formula; space group; functional; cell volume per atom [Å³ per atom]; expt.
triclinic NaBi(IO3)4; P1, no. 1; DFT-PBE; 17.3; NaBi(IO3)4 (Cc): volume = 15.65 Å³/atom (273 K, diffraction)